Calculated properties

Q: What does GGA-PBE give for Zr4Mn2In5 (P2/m)?
A: The largest on-site spin moment is 1.620 μB.

Q: What does MACE-MPA-0 (machine-learned potential) give for rhombohedral Zr4C3N (R-3m)?
A: The average volume per atom is 13 Å^3/atom.

Q: What does PET-MAD-S 1.6 (machine-learned potential) give for monoclinic Hf2Ta3C5 (C2/m)?
A: The average volume per atom is 12 Å^3/atom.

Q: What does GGA-PBEsol give for tetragonal Cs2TiBrI5 (I4mm) (remark: doubtful)?
A: The harmonic mean of the directional hole effective masses is 0.737 m_e.

Q: What does LDA give for rhombohedral Al4C3 (-3% (0001) biaxial strain)?
A: The theoretical direct band gap is 1.979 eV.

Task: estimate the GGA-PBEsol result for TaNbCo6 (P-6m2) (-1.2% uniaxial strain along [0001]).
Answer: average volume per atom 11 Å^3/atom

Q: What does r²SCAN give for a two-dimensional crystal of PbTaVS6 (remark: doubtful: it includes the strain energy of another functional's geometry)?
A: The ΔEf is -0.8 eV/atom.

Q: What does GGA-PBEsol give for cubic K2Sn2O3 (I213) (-0.8% (111) biaxial strain)?
A: The average volume per atom is 20 Å^3/atom.
When unstrained K2Sn2O3 (R-3m) is measured, the volume is 21.28 Å³/atom (diffraction).

Q: What does GGA-PBEsol give for monoclinic CoPtPdNi (Pm) (+0.5% (001) biaxial strain)?
A: The distance from Ni to its farthest first-shell neighbor is 2.758 angstrom and the strain component in the direction normal to (001) is -0.603 %.

Task: estimate the GGA-PBEsol result for hexagonal MnRhAs (P-62m).
Answer: average volume per atom 14 Å^3/atom
In the lab, MnRhAs (P-62m) shows a volume of 15.02 Å³/atom (diffraction).

Q: What does GGA-PBE give for a sheet of SbAsN2 (+2.25% biaxial strain in its plane)?
A: The mean distance to the closest neighbouring atom is 1.964 angstrom, the z_max − z_min of the atomic positions is 2.437 angstrom, the shortest As nearest-neighbour distance is 1.913 angstrom and the distance from As to its farthest first-shell neighbor is 1.948 angstrom.

Task: estimate the HSE result for trigonal GeY3SbS7 (P3m1) (constrained to the GeBi3SbS7 lattice).
Answer: theoretical direct band gap 1.816 eV

Q: What does GW (G0W0@PBEsol) give for MgZnSi2O6 (R3)?
A: The theoretical direct band gap is 7.643 eV.

Q: What does GGA-PBEsol give for monoclinic ScBiO3 (Cc) (-2.4% (100) biaxial strain)?
A: The average volume per atom is 13 Å^3/atom.
When unstrained ScBiO3 (C2) is measured, the volume is 13.73 Å³/atom (diffraction).

Task: estimate the PBE+D3(BJ) result for P-AuBr (-4.5% [100] uniaxial strain) (remark: without LO-TO splitting).
Answer: highest phonon wavenumber at q = 0 (without LO–TO splitting) 239 cm^-1

Task: estimate the GGA-PBEsol result for wurtzite AlSb.
Answer: C13 26.54 GPa, C33 109.7 GPa, C44 22.83 GPa, ν (Hill average) 0.275, Vickers hardness HV from an empirical formula 4.285 GPa and longitudinal wave speed cL in a polycrystal 4.644 km/s
Measurements on AlSb (F-43m) find a Poisson's ratio of 0.268 (isotropic average of measured elastic constants), a Knoop hardness of 400 kgf/mm² and a longitudinal speed of sound of 4.91 km/s.